When fcc Ir is calculated with DFT (PBE), the density of states within about 0.2 eV of the Fermi level is 0.963 states/eV per atom, the mean Fermi velocity is 7.574 10⁵ m/s, the shear modulus (Hill average) is 224.6 GPa, the Young's modulus (Hill average) is 554.9 GPa, the elastic constant C11 is 590.4 GPa and the elastic constant C12 is 228.7 GPa. Measurements on it find a shear modulus of 220.6 GPa, a Young's modulus of 528 GPa, a C11 of 580 GPa (fcc, 298 K) and a C12 of 242 GPa (single crystal, 300 K).
When Fe3 Ni2 (Fmmm) is calculated with DFT (PBEsol), the density of states within about 0.2 eV of the Fermi level is 1.052 states/eV per atom, the spin polarisation near the Fermi level is -15.42 % and the largest spin moment on one atom is 2.402 μB. In the lab, Fe0.6Ni0.4 (alloy, Fm-3m) shows an ordered moment of 2.44 μB (polycrystal, for Fe, 298 K, disordered, neutron scattering).
We ran DFT-LDA on Cr2Te3 (R-3) and found that its density of states within about 0.2 eV of the Fermi level is 0.450 states/eV per atom, its spin polarisation near the Fermi level is 46.08 % and its largest spin moment on one atom is 2.998 μB. When Cr2Te3 (trigonal, Cr-deficient NiAs-type, P-31c) is measured, the ordered moment is 2.6 μB (for Cr, neutron diffraction).
We ran DFT-LDA on H4 Si1 (Cmcm) and found that its density of states within about 0.2 eV of the Fermi level is 0.124 states/eV per atom.
When L11 PtAg is calculated with DFT (PBEsol), the density of states within about 0.2 eV of the Fermi level is 0.405 states/eV per atom and the mean Fermi velocity is 8.372 10⁵ m/s.
When Mg1 Pd2 Sr2 (C2/c) is calculated with r2SCAN meta-GGA, the density of states within about 0.2 eV of the Fermi level is 0.417 states/eV per atom.
When As2 La1 Li1 V1 (Pmmm) (+1.2% biaxial strain in the (100) plane) is calculated with rSCAN, the density of states within about 0.2 eV of the Fermi level is 0.504 states/eV per atom, the spin polarisation near the Fermi level is 20.39 % and the largest spin moment on one atom is 2.215 μB.
We ran DFT (PBEsol) on fluorite-type LaH2 (Fm-3m) (started as fluorite) and found that its density of states within about 0.2 eV of the Fermi level is 0.315 states/eV per atom and its mean Fermi velocity is 5.115 10⁵ m/s.
When C2 Ge2 Si3 Zr1 (P3m1) (at 15 GPa) is calculated with DFT (PBEsol), the density of states within about 0.2 eV of the Fermi level is 0.294 states/eV per atom.
We ran r2SCAN meta-GGA on Co2 Mn1 (P-3m1) and found that its density of states within about 0.2 eV of the Fermi level is 1.489 states/eV per atom and its mean Fermi velocity is 2.986 10⁵ m/s.
When WNb2CN2 (P-6m2) is calculated with SCAN, the density of states within about 0.2 eV of the Fermi level is 0.243 states/eV per atom.
When B2 Cr1 Zr2 (P4/mbm) (on the lattice of Nb2CrB2) is calculated with r2SCAN meta-GGA, the density of states within about 0.2 eV of the Fermi level is 0.532 states/eV per atom, the spin polarisation near the Fermi level is -43.50 % and the largest spin moment on one atom is 1.530 μB.
We ran DFT (PBE) on Fe1 H1 O2 (Cmcm) (started as Cmcm) and found that its density of states within about 0.2 eV of the Fermi level is 0.528 states/eV per atom, its spin polarisation near the Fermi level is -46.28 % and its largest spin moment on one atom is 3.697 μB. As measured, Fe1 H1 O2 (α (goethite), Pnma) has an ordered moment of 4 μB (for Fe).
We ran r2SCAN meta-GGA on Ru1 Ti1 (P4/nmm) (on the lattice of TiCu) and found that its density of states within about 0.2 eV of the Fermi level is 0.748 states/eV per atom and its mean Fermi velocity is 3.618 10⁵ m/s.
When VSe (Fm-3m) is calculated with DFT-LDA (remark: not the ground state), the density of states within about 0.2 eV of the Fermi level is 1.744 states/eV per atom, the mean Fermi velocity is 2.031 10⁵ m/s, the spin polarisation near the Fermi level is 78.91 %, the largest spin moment on one atom is 2.019 μB, the elastic constant C11 is 205.5 GPa and the elastic constant C12 is 31.05 GPa.
When CoNiCu2 (P3m1) (-2.4% biaxial strain in the (0001) plane) is calculated with DFT (PBEsol), the density of states within about 0.2 eV of the Fermi level is 0.644 states/eV per atom, the spin polarisation near the Fermi level is -33.97 %, the largest spin moment on one atom is 1.623 μB, the energy relative to the unstrained cell is 18.97 meV/atom and the mean in-plane stress, positive in tension is -11.64 GPa.
When a 2D slab of Nb2 Pd1 S3 Se3 (+2.4% biaxial strain in its plane) is calculated with r2SCAN meta-GGA, the density of states within about 0.2 eV of the Fermi level is 0.154 states/eV per atom, the energy relative to the unstrained cell is 12.87 meV/atom and the mean in-plane stress, positive in tension is 2.451 N/m.
We ran optB86b-vdW on C3 Ge1 Si4 (P-43m) (remark: doubtful) and found that its density of states within about 0.2 eV of the Fermi level is 0.115 states/eV per atom.
We ran DFT (PBE) on HfNb (Cmmm) and found that its density of states within about 0.2 eV of the Fermi level is 1.656 states/eV per atom, its mean Fermi velocity is 4.092 10⁵ m/s and its energy relative to the CuPt type structure is -90.84 meV/atom.
We ran TPSS on C1 Ge2 Si2 Sn1 (Imm2) and found that its density of states within about 0.2 eV of the Fermi level is 0.237 states/eV per atom.
When La3Sc (Imm2) is calculated with DFT (PBEsol) (remark: doubtful: the average over energy may be far from the value at the Fermi level itself, and can even change the other way), the density of states within about 0.2 eV of the Fermi level is 1.718 states/eV per atom.
We ran DFT (PBE) on Co3 Ir1 (P-6m2) and found that its density of states within about 0.2 eV of the Fermi level is 1.198 states/eV per atom, its mean Fermi velocity is 2.752 10⁵ m/s, its spin polarisation near the Fermi level is -18.41 % and its largest spin moment on one atom is 1.717 μB.
We ran PW91 on Co1 Si1 Ti1 (P-62m) (-3% uniaxial strain along [1-100]) and found that its density of states within about 0.2 eV of the Fermi level is 0.689 states/eV per atom.
We ran PBE+D3(BJ) on Re1 S1 Se1 (R3m) and found that its density of states within about 0.2 eV of the Fermi level is 0.688 states/eV per atom, its mean Fermi velocity is 3.535 10⁵ m/s, its shear modulus (Hill average) is 33.65 GPa, its Young's modulus (Hill average) is 84.43 GPa, its elastic constant C11 is 150.3 GPa and its elastic constant C12 is 9.31 GPa.